With DFT-PBEsol, we obtain for In3GaAl2N6 (P3m1) a lattice constant a of 3.325 Å, a lattice constant c of 32.75 Å, a density of 5.847 g/cm³ and a mean distance to the nearest neighbour of 1.978 Å.

With DFT (LDA), we obtain for orthorhombic nickel monosilicide (Pnma) ((001) plane strained biaxially by -1.5%, remaining dimensions unchanged) a calculated band gap of 0.0 eV. In the lab, unstrained NiSi (Pnma) shows a band gap of 0 eV (a metal, no gap).

With HSEsol, we obtain for MgCuP (Pnma) a calculated band gap of 0.6 eV.

With r²SCAN+rVV10, we obtain for InVS2Se2 (P3m1) (in the BiVS2Se2 lattice) a density of states within about 0.2 eV of the Fermi level of 0.399 states/eV per atom, a spin polarisation near the Fermi level of 23.44 % and a largest spin moment on one atom of 1.044 μB.

Calculations on cadmium pyroborate (P-1) with hybrid DFT (HSE06) yield a calculated band gap of 4.2 eV.

Calculations on Pb2SnTiO6 (P4mm) (-2% uniaxial strain along [100]) with PET-OMAD-S (machine-learned potential) yield a volume of 13 Å³/atom.

With r²SCAN+D3(BJ), we obtain for ZrTiSe4 (P2/m) ((100) plane strained biaxially by +1.5%, remaining dimensions unchanged) an energy relative to the unstrained cell of 4.327 meV/atom and a mean in-plane stress, positive in tension of 2.078 GPa.

With DFT-PBE, we obtain for CdHgS2 (P3m1) a volume of 26 Å³/atom.

With PET-OMat-S (machine-learned potential), we obtain for FePtNi2 (Pmma) (+1.5% isotropic strain within the (100) plane) a volume of 13 Å³/atom.

With DFT-PBE, we obtain for Nb3AsP2 (Cm) (+1.5% isotropic strain within the (001) plane) a volume of 17 Å³/atom.

Calculations on aluminum(III) oxide (R3m) (-1% isotropic strain within the (0001) plane) with PET-OMAD-S (machine-learned potential) yield a lowest optical phonon at the zone centre (negative if imaginary) of 227.0 cm⁻¹.

With DFT-PBE, we obtain for Sr2ZrTiO6 (Fm-3m) a density of 5.108 g/cm³, a mean distance to the nearest neighbour of 2.161 Å, a lattice constant a of 8.111 Å and a mean distance from the Sr site to its 12 nearest neighbours of 2.868 Å.

With DFT-PBE, we obtain for Ti2HfCN2 (P3m1) (+2.4% biaxial strain in the (0001) plane) a density of states within about 0.2 eV of the Fermi level of 0.349 states/eV per atom.

Calculations on Fe3CoNi2 (C2/m) with EAM (force field) yield a bulk modulus of 140 GPa.

With vdW-DF-C09, we obtain for Mg2CdZn2O5 (Imm2) a volume of 13 Å³/atom.

With DFT (r2SCAN), we obtain for TiNb3O8 (Immm) (under an applied pressure of 16 GPa) a density of states within about 0.4 eV of the Fermi level of 0.322 states/eV per atom.

With TPSS, we obtain for BaCaSn2O6 (Amm2) a hole mass (harmonic mean over directions) of 1.372 m_e.

Calculations on Cs4TiSnCl12 (P4/mmm) (under an applied pressure of 2 GPa) with DFT (LDA) yield a calculated band gap of 2.2 eV.

With DFT-PBE, we obtain for BeZn2 (Amm2) (+0.5% isotropic strain within the (100) plane) a longest distance from Zn to its first shell of neighbours of 2.904 Å and a strain normal to the (100) plane of -0.303 %.

Calculations on PtNi3GeSi3 (Pm) (+1.5% isotropic strain within the (001) plane) with DFT-PBE yield a volume of 14 Å³/atom.

With DFT-PBE, we obtain for Li6Hf2O7 (C2/c) (-1.2% [100] uniaxial strain) a longest distance from Hf to its first shell of neighbours of 2.160 Å and a mean transverse strain of 0.284 %.

Calculations on HfSn3Se8 (P-4m2) with DFT-PBEsol yield a volume of 26 Å³/atom.

With r²SCAN+rVV10, we obtain for Mg3Al (Pm-3m) a volume of 21 Å³/atom.

With DFT-PBE, we obtain for CrCoHgZn (P4mm) (under an applied pressure of 8 GPa) a density of states within about 0.2 eV of the Fermi level of 0.493 states/eV per atom, a mean Fermi velocity of 3.138 10⁵ m/s, a spin polarisation near the Fermi level of -14.01 % and a largest spin moment on one atom of 2.972 μB.